Calculated properties

Calculations on FrAgPaS3 [Cmcm] with r2SCAN+rVV10 yield a conduction-band effective mass along a of 4.1 m₀, a m_e*[001] of 11 m₀ and an electron m* (∥ b) of 29 m₀.
Calculations on NaBrF6 [#12] with r2SCAN+rVV10 yield a calculated bandgap energy of 4.04 eV.
Calculations on NiPtZn3 [#15] with r2SCAN yield an intraband plasma frequency of 6.03 eV, a r.m.s. Fermi speed of 8.16 ×10⁵ m/s, a resistivity–mean free path product (ρλ) of 11.4 ×10⁻¹⁶ Ω m², a lowest Drude plasma frequency of 5.23 eV, a largest intraband plasma frequency of 7.38 eV and a product of resistivity and electron mean free path along the most favourable axis of 7.88 ×10⁻¹⁶ Ω m².
With r2SCAN, we obtain for CrNi4Cu [#123] an average Bader volume per Cr atom of 10.3 Å3, an average Bader volume per Ni atom of 11.2 Å3 and an average Bader volume per Cu atom of 10.8 Å3.
Calculations on Ag2NiPdO4 [#10] with r2SCAN+U yield an avg. Bader charge (Ag) of 0.54 e, an avg. Bader charge (Ni) of 1.34 e, an avg. Bader charge (Pd) of 1.48 e and an avg. Bader charge (O) of -0.97 e.
Calculations on Pa2PoO7 [#166] with r2SCAN yield a formation energy of -3.00 eV per atom.
Calculations on Ni4CuGe [#12] with r2SCAN yield an Im ε_inter at ħω = 3 eV of 10 and an Im ε_inter at ħω = 5 eV of 8.3.
With r2SCAN, we obtain for KTiTaO5 [#62] a nearest-neighbour Ti–O distance of 1.78 Å, a nearest-neighbour Ta–O distance of 1.79 Å and a nearest-neighbour K–O distance of 2.79 Å.
Calculations on CoNiPt6 [#123] with r2SCAN yield a Fermi-level density of states g(E_F) in the presence of SOC of 1.12 per eV per atom and an atomisation energy per atom including spin-orbit effects of 5.11 eV per atom.
With r2SCAN+rVV10 shifted to the HSE06 gap, we obtain for C19H14N4OS [#2] an index of refraction at 43° to the b-axis for a wavelength of 589 nm of 1.60, a 589 nm refractive index for polarization 20° off the c-axis of 2.20 and an index of refraction at 48° to the b-axis for a wavelength of 589 nm of 2.25.
Calculations on CuSn2 [#62] with r2SCAN yield a V/N of 21.4 Å³/atom.
Calculations on Ti2AlN [#160] with r2SCAN yield a shear modulus G of 128 GPa, a modulus of elasticity of 306 GPa, a negative ratio of transverse to axial strain of 0.19, a density of 4.34 g/cm3, a bulk modulus under hydrostatic loading of 166 GPa and a universal anisotropy index A^U of 0.03. In experiments on Ti2AlN (H phase, P63/mmc), the density is 4.31 g/cm³ (298 K, from X-ray lattice parameters). In experiments on Ti2AlN (MAX phase, hexagonal, P63/mmc), the shear modulus is 124 GPa and the Poisson's ratio is 0.18. In experiments on Ti2AlN (P63/mmc), the Young's modulus is 277 GPa (ultrasonic pulse echo) and the bulk modulus is 169 GPa (powder, synchrotron X-ray diffraction in a diamond anvil cell to about 50 GPa).
With r2SCAN, we obtain for Ti3Pd4As4 [#121] a r²SCAN bandgap excluding SOC of 0.80 eV.
With r2SCAN+U, we obtain for MnGa2AsO8 [#65] (remark: metallic, and in good metals electrons carry most of the heat) a K/G of 1.84, a compressional wave velocity of 7.98 km/s, a transverse acoustic velocity of 4.48 km/s, a mean sound velocity v_m of 4.98 km/s, a Debye temperature (Θ_D) of 697 K and a minimum phonon thermal conductivity of 2.1 W/(m K).
With r2SCAN, we obtain for MgP2 [#14] an energy above the convex hull of 64 meV atom⁻¹, an atomisation energy per atom of 3.30 eV per atom and a density of 2.06 g/cm3.
With r2SCAN, we obtain for Ta2C [Pnnm] a stiffness coefficient c11 of 510 GPa, a stiffness coefficient c12 of 174 GPa, a stiffness coefficient c13 of 151 GPa, a stiffness coefficient c22 of 486 GPa, a stiffness coefficient c23 of 149 GPa and a stiffness coefficient c33 of 529 GPa.